Calculations on Al5N2Sb3 in Imm2 with BEEF-vdW yield a volume of 20.2 Å³/atom.
Calculations on PdAg2Sn4 in R-3m with r2SCAN meta-GGA yield a volume of 23.2 Å³/atom.
Calculations on dimanganese nitride (Mn2N) in P63/mmc (+2.4% (0001) biaxial strain) with HSE06 hybrid DFT yield a volume of 8.8 Å³/atom.
Calculations on alpha-quartz silica in P3221 with DFT (PBEsol) yield a volume of 12.8 Å³/atom. When it is measured, the volume is 12.58 Å³/atom (diffraction).
Calculations on In4AlAs5 in R3m with HISS yield a volume of 26.8 Å³/atom.
With r2SCAN meta-GGA, we obtain for NaMoGa2F6 in Fm-3m a volume of 15.2 Å³/atom.
Calculations on LaInF4 in C2/c with HSE06 hybrid DFT yield a volume of 23.0 Å³/atom.
With MS0, we obtain for PdAu2Zn2 in R-3m a volume of 15.0 Å³/atom.